Computed values

compound & symmetry & functional & result & observed \\
\hline
h-BN & P63/mmc & PBE+rVV10L & theoretical smallest direct gap 3.560 eV & BN (hexagonal (h-BN), P63/mmc): smallest direct gap = 6.45 eV (film, doped, 300 K, photocurrent excitation spectroscopy) \\
Co3ZrP2 & P6/mmm & DFT (PBE) & formation energy -0.7 eV per atom & - \\
wurtzite InP & P63mc & GW (G0W0@PBE) & theoretical band gap 1.3 eV & InP (P63mc): band gap = 1.42 eV (nanostructure, 300 K, photoluminescence) \\
Al6Ru4YEu & P6/mmm & DFT (PBEsol) & theoretical band gap 0.0 eV & - \\